First-principles data

In the lab, unstrained GeLi2PbS4 (I-42m) shows a = 6.522, c = 7.76 Å. In the lab, unstrained GeLi2PbS4 (tetragonal, I-42m) shows a density of 4.244 g/cm³ (173 K, calculated from X-ray cell). When GeLi2PbS4 in I-42m, tetragonal (ε_[001] = -1.2%, uniaxial) is calculated with r2SCAN, the lattice constant a is 6.547 Å, the lattice parameter c is 7.777 Å, the density ρ is 4.204 g/cm³, the nearest-neighbor distance averaged over all atoms is 2.386 Å, the minimum distance from Pb to its nearest neighbors is 3.081 Å and the maximum distance from Pb to its first-shell neighbors is 3.193 Å.